DFT results

NbNi2Si3 in R3m, #160 by RPA@r2SCAN => E_f -0.27 eV per atom
Nb4Co3Ni3Cu2 in Pm, #6, -1.6% isotropic strain within the (001) plane by hybrid DFT (HSE06) => elastic strain energy 7.567 meV/atom, avg. in-plane stress (+ = tension) -5.254 GPa
BaSc2Se4O12 in P-1, #2 by MACE-MPA-0 (machine-learned potential) => bulk modulus 38 GPa
ilmenite-type calcium tin oxide, -3% isotropic strain within the (0001) plane by HSE06+BSE => 589 nm refractive index with excitonic contributions included 1.985
K2CaBr4 in I4/mmm by LAK => volume per atom 37.5 Å³/atom
Fe2Co7Pd3 in Cm by DFT (PBEsol) => volume per atom 11.8 Å³/atom
CoAgCu6 in P2/m, #10 by DFT (r2SCAN) => net spin moment 0.23 μB/atom
EuAu in Cmcm, #63, -1.6% isotropic strain within the (001) plane by PET-OMat-S (machine-learned potential) => volume per atom 27.4 Å³/atom
AgGaSe2 in P-4m2 by vdW-DF3-opt2 => single-crystal elastic constant C44 20.17 GPa, ν (Hill average) 0.368, aggregate compressional wave velocity VP 3.706 km/s, shear sound speed (polycrystalline) 1.694 km/s, Debye temperature derived from elastic moduli 194.4 K; vs experiment: AgGaSe2 (chalcopyrite, I-42d): Debye temperature 156 K
Al2Ti2O7 in C2/c, #15 by HSE12 => calculated band gap 5.79 eV
Ca3RuO6 in C2/m, #12 by DFT (r2SCAN) => net spin moment 0.20 μB/atom
PdRu6Sn4 in P3m1, #156 by PET-OMat-S (machine-learned potential) => E_f 0.12 eV per atom
MgLa2CrO6 in R-3, #148 by DFT (PBEsol) => density of states within about 0.2 eV of the Fermi energy 0.522 states/eV per atom, electron spin polarization in an energy window around EF 100 %, largest single-site spin moment (m_max) 1.862 μ_B
BaCo6As2 in P4/mmm, #123 by BLYP => density of states within about 0.2 eV of the Fermi energy 1.064 states/eV per atom, electron spin polarization in an energy window around EF -58.97 %, largest single-site spin moment (m_max) 2.008 μ_B
CeZnCd in P63/mmc, #194, using the CeZnIn cell parameters by DFT (PBEsol) => mean nearest-neighbour distance 2.914 Å, avg. NN distance at the Cd site (3 neighbors) 2.751 Å
Ir2Ni in P-3m1, #164 by vdW-DF2 => volume per atom 14.7 Å³/atom
AsNO in Cc, #9 by MACE-MPA-0 (machine-learned potential) => volume per atom 16.1 Å³/atom
He (helium) in Im-3m, #229, P = 2 GPa by HSE06+D3 => volume per atom 9.6 Å³/atom
Ta6W5Nb in Immm, -1.5% biaxial strain in the (001) plane, other dimensions held by r2SCAN+SOC => density of states within about 0.4 eV of the Fermi energy 0.820 states/eV per atom
Ti2I5Br in Amm2, #38 by rev-vdW-DF2 => density of states within about 0.2 eV of the Fermi energy 0.751 states/eV per atom
CuCl2 (cupric chloride) in P21/c, #14 by rVV10 => volume per atom 21.2 Å³/atom; vs experiment: CuCl2 (C2/m): volume 21.92 Å³/atom (diffraction)
MnCu5Al in P4/mmm, #123, using the MnAu5Al cell parameters by DFT (PBEsol) => calculated band gap 0.00 eV
W4Ir2PtAg in Pmm2, #25, +1% isotropic strain within the (001) plane by DFT (r2SCAN) => longest Ir–X distance (X = first-shell neighbor) 2.840 Å, lattice strain Δd/d0 of the (001) planes -0.705 %
Cd4Sb2Se in I4/mmm, #139, using the Cd4Sb2S cell parameters by BEEF-vdW => density of states within about 0.2 eV of the Fermi energy 0.505 states/eV per atom